First-principles data

Task: estimate the r2SCAN result for tetragonal lanthanum yttrium titanium nitride LaY2Ti4N8 (I4/mmm).
Answer: magnetic moment 0.0 μ_B/atom

Q: What does r2SCAN give for triclinic TaSrSO7 (P-1)?
A: The magnetic moment is 0.0 μ_B/atom.

Task: estimate the HSE06+D3 result for triclinic ZrY2GeSe6 (P-1).
Answer: magnetic moment 0.0 μ_B/atom

Task: estimate the r2SCAN result for cubic lithium chromium nitride Li7CrN4 (P-43m).
Answer: magnetic moment 0.1 μ_B/atom

Q: What does r2SCAN give for hexagonal chromium boride Cr4B (P63mc)?
A: The magnetic moment is 0.0 μ_B/atom.

Task: estimate the r2SCAN result for rhombohedral strontium lanthanum antimonide Sr3La2Sb4 (R3).
Answer: magnetic moment 0.0 μ_B/atom

Q: What does r2SCAN+rVV10 give for monoclinic lanthanum copper antimonide LaCu3Sb2 (P21/m)?
A: The magnetic moment is 0.0 μ_B/atom.

Q: What does r2SCAN give for Ba3Ni3As4 (Fmmm)?
A: The magnetic moment is 0.0 μ_B/atom.

Q: What does r2SCAN+rVV10 give for trigonal yttrium magnesium phosphide Y2Mg3P4 (P3m1)?
A: The magnetic moment is 0.0 μ_B/atom.

Q: What does r2SCAN give for wurtzite GeSi?
A: The magnetic moment is 0.0 μ_B/atom.

Q: What does r2SCAN+U give for tetragonal titanium technetium oxide TiTcO4 (I-4m2)?
A: The magnetic moment is 0.0 μ_B/atom.

Q: What does r2SCAN give for monoclinic rhodium gold carbide Rh5AuC4 (P21/m)?
A: The magnetic moment is 0.0 μ_B/atom.

Task: estimate the r2SCAN result for Sc3O5 (C2/c).
Answer: magnetic moment 0.0 μ_B/atom

Task: estimate the r2SCAN+U result for tetragonal copper iron oxide CuFeO2 (P41212).
Answer: magnetic moment 0.0 μ_B/atom
Measurements on CuFeO2 (delafossite, rhombohedral, R-3m) find a saturation moment per atom of 1.25 μB (powder, in a saturating field, 8 K, pulsed-field magnetization).

Task: estimate the r2SCAN result for monoclinic MnCoZn4Ge3Te9 (Cm).
Answer: magnetic moment 0.0 μ_B/atom

Task: estimate the r2SCAN result for InAl2BS6 (P31).
Answer: magnetic moment 0.0 μ_B/atom

Q: What does r2SCAN give for monoclinic molybdenum manganese carbide MoMnC (P21/c)?
A: The magnetic moment is 0.0 μ_B/atom.

Q: What does r2SCAN+rVV10 give for YCr2As3 (P63/mmc)?
A: The magnetic moment is 0.0 μ_B/atom.

Task: estimate the r2SCAN result for ZnGeSiO5 (P-1).
Answer: magnetic moment 0.0 μ_B/atom

Task: estimate the r2SCAN+rVV10 result for monoclinic cobalt indium iridium sulfide CoInIrS4 (P21/m).
Answer: magnetic moment 0.0 μ_B/atom

Task: estimate the r2SCAN+rVV10 result for tetragonal Ga2In3Cu3P2S6 (P-42c).
Answer: magnetic moment 0.0 μ_B/atom

Task: estimate the r2SCAN+U result for BaNi2SiO6 (P21/m) (remark: the magnetic order is undecided).
Answer: magnetic moment 0.1 μ_B/atom

Q: What does r2SCAN+rVV10 give for monoclinic niobium molybdenum manganese phosphide NbMoMn3P5 (P21/m) (remark: the magnetic order is undecided)?
A: The magnetic moment is 0.0 μ_B/atom.

Q: What does r2SCAN give for rhombohedral cobalt germanide Co8Ge (R-3)?
A: The magnetic moment is 1.6 μ_B/atom.

Task: estimate the r2SCAN+rVV10 result for orthorhombic cobalt gallium tin antimonide CoGaSn2Sb3 (Pmn21).
Answer: magnetic moment 0.0 μ_B/atom

Task: estimate the vdW-DF3-opt2 result for hexagonal Bi2Ge2Te5 (P-3m1).
Answer: magnetic moment 0.0 μ_B/atom

Q: What does HSE06+D3 give for orthorhombic bismuth cobalt gallium oxide BiCo2GaO5 (Pca21)?
A: The magnetic moment is 0.0 μ_B/atom.

Task: estimate the r2SCAN result for tetragonal intermetallic CaTa2Ni4 (P4/mmm) (remark: the magnetic order is undecided).
Answer: magnetic moment 0.0 μ_B/atom

Task: estimate the r2SCAN+rVV10 result for monoclinic CuLaSb2O5 (Pc).
Answer: magnetic moment 0.0 μ_B/atom

Q: What does r2SCAN+U give for trigonal Rh5AlFeCu5O13 (P3m1) (remark: the magnetic order is undecided)?
A: The magnetic moment is 0.0 μ_B/atom.

Q: What does r2SCAN+rVV10 give for BiSb2Se5 (P21/m)?
A: The magnetic moment is 0.0 μ_B/atom.

Task: estimate the r2SCAN+rVV10 result for monoclinic lithium magnesium arsenide Li2MgAs2 (Cm).
Answer: magnetic moment 0.0 μ_B/atom